Computed values

compound; space group; case; expt.; functional; remark; result
intermetallic TiTaMo2; Imm2, #44; biaxially strained by +3% in the (100) plane; -; DFT-PBEsol; -; "a-axis length 3.087 Å; unit-cell parameter b 4.572 Å; lattice parameter c 9.364 Å; ρ_calc 10.57 g cm⁻³; average nearest-neighbor distance 2.721 Å; smallest first-neighbour distance of molybdenum 2.680 Å"
HfO2; P42/nmc; +2% uniaxial strain along [001], other dimensions held; unstrained HfO2 (monoclinic, P21/c): band gap = 6.0 eV (approximate); HSE06@PBE; -; calculated bandgap energy 6.51 eV
intermetallic Ni2MnTl; Fm-3m, #225; -; -; DFT-PBE; -; calculated bandgap energy 0.00 eV
thallium(I) chloride; Cmcm, #63; biaxially strained by +1% in the (100) plane; -; DFT-PBEsol; -; "maximum first-shell bond length around thallium 3.682 Å; εzz (z normal to the (100) plane) -1.042 %"
lanthanum lutetium oxide; P3m1, #156; -; -; PBE+D3(BJ); without LO-TO splitting; highest Γ-point phonon frequency 519 cm^-1
Cd2SSe; P4/mmm, #123; -; -; MACE-MPA-0 (machine-learned potential); without LO-TO splitting; highest Γ-point phonon frequency 188 cm^-1
In3GaSe4 (indium gallium selenide); P3m1, #156; biaxially strained by -3% in the (0001) plane; -; PBE+D3(BJ); -; "a-axis length 3.843 Å; lattice parameter c 16.89 Å; ρ_calc 5.612 g cm⁻³; average nearest-neighbor distance 2.591 Å; smallest first-neighbour distance of indium 2.620 Å; maximum first-shell bond length around indium 2.782 Å"
Th2Au; I4/mcm; -; -; DFT (LDA); -; density of states N(E) averaged over approximately EF ± 0.2 eV 1.296 states/eV per atom
NiCo2Si2 (nickel cobalt silicide); P3m1, #156; constrained to the NiCo2Ge2 lattice; -; WC; -; density of states N(E) averaged over approximately EF ± 0.2 eV 0.814 states/eV per atom
matlockite-type BaFI; P4/nmm; -1.5% uniaxial strain along [110]; unstrained BaFI (P4/nmm): volume = 28.74 Å³/atom (diffraction); DFT (r2SCAN); -; V/N 29.3 Å³ per atom
In4GaP5 (indium gallium phosphide); Imm2, #44; uniaxial strain ε = -3.6% along [001]; -; LAK; -; me* 0.13 m₀
CoNiTi2O6 (cobalt nickel titanium oxide); R3, #146; +3.6% [0001] uniaxial strain, lateral dimensions fixed; -; HSE03; not the ground state; calculated bandgap energy 3.37 eV